Compound, Space group, Case, measured, Functional, Remark, Result
orthorhombic barium zinc fluoride (BaZnF₄), "Cmcm, #63", -, -, DFT-PBEsol, -, computed smallest direct gap 4.363 eV
monoclinic Sn₂HfS₅Se, "Cm, #8", uniaxial [001] strain of -1.5%, -, DFT-r2SCAN, -, computed band gap 0.8 eV
monoclinic BiLi₂AsO₆, "C2, #5", -, -, DFT-PBEsol, -, mean electron effective mass 0.48 electron masses
BeO, P42/mnm, +1% uniaxial strain along [110], "unstrained BeO (bromellite, P63mc): highest zone-centre phonon = 1097 cm⁻¹ (Raman)", DFT-PBEsol, without LO-TO splitting, highest zone-center phonon frequency 966 cm⁻¹
trigonal IrCdRbCl₆, "P312, #149", -, -, MACE-MPA-0+D3(BJ) (machine-learned potential), -, bulk modulus 16 GPa
cotunnite HfO2, Pnma, -, HfO2 (P21/c): volume = 11.53 Å³/atom (diffraction), PET-MAD-S 1.6 (machine-learned potential), -, volume 10 Å³ per atom
tetragonal NbWSi₂, "P4mm, #99", -, -, DFT-HSE06, -, formation energy -0.3 eV per atom
tetragonal CoWZrSi₂, "I4̄m2, #119", (110)-plane biaxial strain: +3%, -, DFT-PBEsol, without LO-TO splitting, highest zone-center phonon frequency 462 cm⁻¹
rhombohedral ordered Sn₀.₁₂₅Si₀.₈₇₅, "R3, #146", (0001)-plane biaxial strain: +3%, -, DFT-HSE06, -, volume 20 Å³ per atom
orthorhombic RbO₂Cl, "Cmcm, #63", -, -, r2SCAN+D4, -, volume 20 Å³ per atom
monoclinic SnGe₅S₂Te₄, "Cm, #8", uniaxial [100] strain of +1%, -, PET-MAD-S 1.6 (machine-learned potential), without LO-TO splitting, highest zone-center phonon frequency 224 cm⁻¹
KAuC2, P42/mmc, -2.4% biaxial strain in the (001) plane, -, WC, -, "energy relative to the unstrained cell 22.71 meV/atom; mean in-plane stress, positive in tension -6.367 GPa"
FeInF6, R-3, -, -, r2SCAN+rVV10, not the ground state; doubtful, hole mass (harmonic mean over directions) 2.321 m_e
rhombohedral NaClF₆, "R3̄, #148", -, -, DFT (LDA), doubtful: it relaxed to a cell whose proportions differ from the given one's by over 8%, formation energy -1.5 eV per atom
hexagonal GaNi₂Mg, "P6₃/mmc, #194", -, -, WC, -, density of states within about 0.2 eV of the Fermi level 0.541 states/eV per atom
hexagonal close-packed iridium, -, -, Ir (Fm-3m): volume = 14.15 Å³/atom (diffraction), DFT (LDA), -, volume 14 Å³ per atom